First-principles data

With PBE+D3(BJ), we obtain for In3GaSe3S [P3m1] (+2% biaxial strain in the (0001) plane) an elastic strain energy of 5.169 meV per atom and an average in-plane stress (tensile positive) of 1.549 GPa.
Calculations on YLuSi2O7 [C2] (+1.6% uniaxial strain along [001], other dimensions held) with PET-MAD-S 1.6 (machine-learned potential) yield an elastic strain energy of 1.993 meV per atom and a uniaxial stress (tension positive) of 3.103 GPa.
Calculations on GaAlAsSb [No. 160] with GGA-PBEsol yield a calculated smallest direct gap of 0.199 eV.
Calculations on Ba₂SrRu₃O₉ [No. 123] with GGA-PBEsol yield a D(E) averaged from about 0.4 eV below to about 0.4 eV above EF of 0.638 states/eV per atom, a spin polarisation in the vicinity of the Fermi level of -0.06 % and a highest spin magnetic moment among all atomic sites of 1.142 μB.
Calculations on Cu3Au-type PtNi₃ with LDA yield a D(E) averaged from about 0.2 eV below to about 0.2 eV above EF of 1.644 states/eV per atom, a spin polarisation in the vicinity of the Fermi level of -58.77 % and a highest spin magnetic moment among all atomic sites of 0.629 μB.
Calculations on Nb₂RuIrO₈ [No. 65] with GGA-PBE yield a net magnetic moment μ of 0.08 Bohr magnetons per atom.
With r²SCAN, we obtain for Rb₆OBr₄ [No. 167] a formation energy of -1.84 eV/atom.
With GGA-PBEsol, we obtain for ordered Hf₀.₄Ti₀.₆N [No. 71] (-1.6% biaxial strain in the (001) plane) a D(E) averaged from about 0.2 eV below to about 0.2 eV above EF of 0.347 states/eV per atom, an elastic strain energy of 9.731 meV per atom and an average in-plane stress (tensile positive) of -9.906 GPa.
With GFN1-xTB (tight binding), we obtain for ordered AlP₀.₈As₀.₂ [No. 82] a second-order elastic constant C44 of 48.39 GPa, a polycrystalline Poisson's ratio ν (Hill average) of 0.277, a Vickers hardness HV from an empirical formula of 5.506 GPa, a polycrystalline P-wave velocity of 6.763 km s⁻¹, an aggregate shear-wave velocity VS of 3.755 km s⁻¹ and a θD from the mean sound velocity of 448.3 K.
Calculations on tetragonal NaTaO₃ with r²SCAN (remark: doubtful: it includes the strain energy of another functional's geometry) yield a formation energy of -2.92 eV/atom. In experiments on NaTaO3 (orthorhombic perovskite, Pnma), the formation enthalpy is -1378 kJ/mol (powder, 298 K, oxide melt solution calorimetry with thermochemical cycle).
Calculations on HfZrNb₂S₈ [No. 10] with GGA-PBE yield a D(E) averaged from about 0.4 eV below to about 0.4 eV above EF of 0.665 states/eV per atom.
With r²SCAN, we obtain for BaSrNb₂O₆ [No. 123] an a-axis length of 4.069 Å, a c-axis lattice parameter of 8.136 Å, a volumetric mass density of 6.247 g/cm³ and a nearest-neighbor distance averaged over all atoms of 2.193 Å.
With r2SCAN+rVV10, we obtain for HfWO4 [I-4m2] a calculated Eg of 0.00 eV.
With HSE06@PBE, we obtain for a sheet of W2S3Se (remark: doubtful) an IP of 5.51 eV.
With r²SCAN, we obtain for PbNb₂O₆ [No. 146] (+0.5% biaxial strain in the (0001) plane) a calculated smallest direct gap of 3.001 eV.
With GGA-PBEsol, we obtain for GaAl2Sb3 [Imm2] (+2.25% uniaxial strain along [010], other dimensions held) a nearest-neighbor distance averaged over all atoms of 2.675 Å, a minimum distance from Al to its nearest neighbors of 2.679 Å and a distance from Al to its farthest first-shell neighbor of 2.700 Å.
Calculations on Li₂TaPO₆ [No. 146] with GGA-PBEsol yield a volumetric mass density of 6.026 g/cm³, a nearest-neighbor distance averaged over all atoms of 1.790 Å, an a-axis length of 4.914 Å, a c-axis lattice parameter of 12.72 Å and an average distance from the P site to its 6 nearest neighbors of 1.711 Å.
Calculations on Sb₂Se₂Te [No. 166] with HSE03 yield a calculated Eg of 0.43 eV.
Calculations on VSnSe4 [P-3m1] (spins ferromagnetic) with PBE+D3(BJ) yield a D(E) averaged from about 0.4 eV below to about 0.4 eV above EF of 0.503 states/eV per atom, a spin polarisation in the vicinity of the Fermi level of 66.58 % and a highest spin magnetic moment among all atomic sites of 1.328 μB.
Calculations on ordered Rb₀.₅K₀.₅Cl [No. 123] (+1.5% uniaxial strain along [100]) with GGA-PBE (remark: without LO-TO splitting) yield a top zone-centre optical mode of 135 cm⁻¹.
Calculations on HfMoN₂ [No. 187] (-0.8% uniaxial strain along [1-100]) with GGA-PBEsol yield a D(E) averaged from about 0.2 eV below to about 0.2 eV above EF of 0.428 states/eV per atom, an elastic strain energy of 0.422 meV per atom and a uniaxial stress (tension positive) of -1.220 GPa.
With PBE+D3(BJ), we obtain for WSSe [No. 164] (+4.5% shear strain between [1-100] and [11-20]) an elastic strain energy of 10.70 meV per atom and a τ of 4.082 GPa.
Calculations on In₂AlP₃ [No. 156] (on the lattice of In2AlAs3) with r2SCAN+rVV10 yield a calculated smallest direct gap of 1.092 eV.
With GGA-PBE, we obtain for BaSrHf₂O₆ [No. 123] (at 9 GPa) a mean atomic volume of 13.8 Å³/atom.
Calculations on ZrMoS8 [P422] with SevenNet-l3i5 (machine-learned potential) yield a K0 of 51 GPa.
Calculations on ordered GeTe₀.₅Se₀.₅ [No. 26] (+1.2% biaxial strain in the (001) plane) with HSE yield a calculated Eg of 1.05 eV.
Calculations on MoSeTe [P-6m2] with GGA-PBEsol (remark: doubtful) yield a hole conductivity effective mass (directional harmonic mean) of 0.955 m₀.
With PBE+D3(BJ), we obtain for MoSSe [No. 187] an electron effective mass m* of 0.64 m₀.
With LDA, we obtain for ZnCdGaAl₃O₈ [No. 160] (+1.5% biaxial strain in the (0001) plane) an electron effective mass m* of 0.29 m₀.
With AM05, we obtain for ordered W₀.₂₅Mo₀.₇₅N [No. 64] (remark: doubtful: the cells may differ in a second way, such as a distortion that only some of them made, so their differences needn't come from the stated change) a formation energy of -0.68 eV/atom.
Calculations on tetragonal perovskite SrRuO₃ [No. 140] (+1.2% biaxial strain in the (001) plane) with GGA-PBE yield a net magnetic moment μ of 0.37 Bohr magnetons per atom. In the lab, SrRuO3 (Pnma) shows a net moment of 0.324 μB/atom (roughly, extrapolated to 0 K, by SQUID magnetometry, on a single crystal).
With rev-vdW-DF2, we obtain for FeTe [P4/nmm] (on the lattice of FeSe) a net magnetic moment μ of 0.93 Bohr magnetons per atom.